Calculations on Ta2CuAl5 [P4/mmm] with LDA yield a computed band gap of 0.00 eV.
With r2SCAN, we obtain for Ba2GaTaO6 [Fm-3m] a computed band gap of 4.42 eV.
With PBEsol, we obtain for KIrTe2 [P-3m1] a computed band gap of 0.79 eV.
Calculations on Fe2CoNiPd4P4 [I-42m] ([100], [001] shear strain component = +4.5%) with mTASK yield a computed band gap of 0.00 eV.
In experiments on unstrained WB (β, orthorhombic Bf CrB-type, Cmcm), the band gap is 0 eV (metallic, no gap). With PBEsol, we obtain for beta-tungsten monoboride (under uniaxial strain of +0.5% in the [001] direction) a computed band gap of 0.00 eV.
With GLLB-SC, we obtain for wurtz-stannite Cu2CdSiSe4 ([100], [001] shear strain component = +6.75%) a computed band gap of 1.43 eV.
With HSE06, we obtain for Al6PAs4Sb [P3m1] (fixed Ga6PAs4Sb cell) a computed band gap of 1.22 eV.
Calculations on ordered Sn0.5Ge0.5S [Pm] with TASK yield a computed band gap of 0.60 eV.
With LC-ωPBE, we obtain for Li2TlAsS4 [I-42m] a computed band gap of 6.98 eV.
Calculations on Sn3TeSe5 [R3] with HSE06 yield a computed band gap of 0.94 eV.
Calculations on LiScC [F-43m] (under uniaxial strain of +2% in the [111] direction) with mTASK yield a computed band gap of 1.58 eV.
With SG4, we obtain for ScY3Ag2 [P4/mmm] (on the lattice of LaY3Ag2) a computed band gap of 0.00 eV.
Calculations on delafossite copper aluminum oxide [R-3m] ((10-10) in-plane biaxial strain of +1.5%) with PBEsol yield a computed band gap of 1.73 eV.
As measured, unstrained InPS4 (I-4) has a band gap of 3.44 eV. With GLLB-SC, we obtain for InPS4 [I-4] (+1% uniaxial strain along [001]) a computed band gap of 4.13 eV.
Calculations on Cs3H2F [Fmmm] with HSE06 yield a computed band gap of 3.58 eV.
Calculations on In2SbTe [P4/mmm] (on the lattice of Sc2SbTe) with WC yield a computed band gap of 0.00 eV.